Calculated properties

1. Pb₅(PO₄)₃I (P6₃/m): DFT-HSE06 optical dielectric constant 4.22, refractive index n 2.05, birefringence 0.031, sub-bandgap reflectance 0.119, electronic polarisability 41.8 Å³ per formula unit
2. Sc4Ti3O12 (P-1): DFT-r2SCAN optical dielectric constant 5.32, ionic dielectric constant 25.2, refractive index n 2.31, birefringence 0.077, sub-bandgap reflectance 0.156, electronic polarisability 28.7 Å³ per formula unit
3. Mg₄MnTe₅ (I4̄): r²SCAN+rVV10 and HSE06 optical dielectric constant 5.15, ionic dielectric constant 2.20, refractive index n 2.27, birefringence 0.000, sub-bandgap reflectance 0.151, electronic polarisability 45.7 Å³ per formula unit
4. BaCd₂P₂ (P3̄m1): r²SCAN and r²SCAN+rVV10 optical dielectric constant 10.1, ionic dielectric constant 8.89, refractive index n 3.18, birefringence 0.145, sub-bandgap reflectance 0.272, electronic polarisability 22.8 Å³ per formula unit
5. ilmenite sodium metaantimonate (R3̄): DFT-r2SCAN optical dielectric constant 3.10, ionic dielectric constant 4.27, refractive index n 1.76, birefringence 0.205, sub-bandgap reflectance 0.076, electronic polarisability 6.37 Å³ per formula unit; vs observed: refractive index 1.75 (powder, commercial grade, about 95% pure), size of the birefringence 0.21 (at 589 nm, optically negative, rotary compensator)
6. kyawthuite (bismuth antimonate): DFT-HSE06 optical dielectric constant 4.71, refractive index n 2.17, birefringence 0.106, sub-bandgap reflectance 0.136, electronic polarisability 10.4 Å³ per formula unit
7. Mg₂Zn₃SeS₄ (I4̄m2): DFT-r2SCAN optical dielectric constant 4.81, ionic dielectric constant 2.97, refractive index n 2.19, birefringence 0.031, sub-bandgap reflectance 0.140, electronic polarisability 28.6 Å³ per formula unit
8. Fe2TiSi (Fm-3m): DFT-HSE06 optical dielectric constant 18.4, refractive index n 4.29, birefringence 0.000, sub-bandgap reflectance 0.387, electronic polarisability 9.15 Å³ per formula unit